Computed values

revTPSS run on Au7Hg (I4/mmm, tetragonal) finished: volume = 17.4 Å³/atom
r2SCAN+rVV10 run on In2SeS2 (R3m, rhombohedral) finished: volume = 25.1 Å³/atom
r2SCAN+U run on Sr2TaMoO6 (I4/m, tetragonal) finished: volume = 13.1 Å³/atom
r²SCAN run on KNb5O8 (C2/m, monoclinic) finished: volume = 13.0 Å³/atom
r²SCAN run on lead sesquioxide (Pb2O3) (P2/m, monoclinic) finished: volume = 16.8 Å³/atom [expt.: Pb2O3 (P21/c): volume = 15.28 Å³/atom (diffraction)]
r²SCAN run on BaBi3 (Pm-3m, cubic) finished: volume = 34.1 Å³/atom
r²SCAN run on Sr2CaSc2O6 (I4/mmm) finished: volume = 14.4 Å³/atom
r²SCAN run on Ni15O16 (R-3m, rhombohedral) finished: volume = 9.2 Å³/atom
r2SCAN+rVV10 run on Cu2MgTiTe4 (P-42m, tetragonal) finished: volume = 28.5 Å³/atom
r²SCAN run on Ac4Al3CrO12 (P4/mmm, tetragonal) finished: volume = 11.7 Å³/atom
PBE0 run on MoGa2 (Fddd, orthorhombic) finished: volume = 15.1 Å³/atom
r²SCAN run on ZrZnGa22As24 (Imm2) finished: volume = 23.0 Å³/atom
HSE06+D3 run on indium monoselenide (InSe) (R3m, rhombohedral) finished: volume = 28.1 Å³/atom
r2SCAN+D4 run on H4Si3O4 (P21, monoclinic) finished: volume = 12.3 Å³/atom
r2SCAN+U run on WO2 (P42/mnm) finished: volume = 11.7 Å³/atom [expt.: WO2 (P21/c): volume = 11.09 Å³/atom (diffraction)]
r²SCAN run on LiNi7Mo8O32 (Pm, monoclinic) finished: volume = 12.1 Å³/atom
r²SCAN run on Ag2HfO3 (P6322) finished: volume = 15.0 Å³/atom
HSE run on Mg2GaSbO6 (R3, rhombohedral) finished: volume = 10.5 Å³/atom
r²SCAN run on PdPtSe2 (P21/c, monoclinic) finished: volume = 20.1 Å³/atom
r2SCAN+rVV10 run on RbNaCa2I6 (P-31m, trigonal) finished: volume = 44.7 Å³/atom
r2SCAN+rVV10 run on Ca3HgSn2As2Se2 (P-3m1) finished: volume = 27.0 Å³/atom
HSE06+D3 run on NiSn3Sb4 (I-42m, tetragonal) finished: volume = 30.4 Å³/atom
r²SCAN run on MnFe3NiAl3 (R-3m, rhombohedral) finished: volume = 12.2 Å³/atom
r2SCANh run on Ba3Si2Te2 (P2/c, monoclinic) finished: volume = 41.1 Å³/atom
revTPSS run on TiNb15Co16Ge12Si4 (I-43m, cubic) finished: volume = 14.8 Å³/atom
r²SCAN run on Nd2Sc13Hf15N30 (C2/m, monoclinic) finished: volume = 11.8 Å³/atom
r²SCAN run on GeSiH2Cl2 (Pmmn) finished: volume = 24.1 Å³/atom
r²SCAN run on Na2Si2O5 (Pbcm) finished: volume = 14.1 Å³/atom [expt.: Na2Si2O5 (P21/c): volume = 12.80 Å³/atom (diffraction)]
GGA-PBEsol run on Ba5Ga2 (Ibam, orthorhombic) finished: volume = 38.9 Å³/atom
rev-vdW-DF2 run on GeC11F24 (P1) finished: volume = 13.9 Å³/atom
r2SCAN+rVV10 run on Zn15RhTe16 (I-42m, tetragonal) finished: volume = 27.9 Å³/atom
r²SCAN run on Ba3SnGe3Se (Fmm2) finished: volume = 32.7 Å³/atom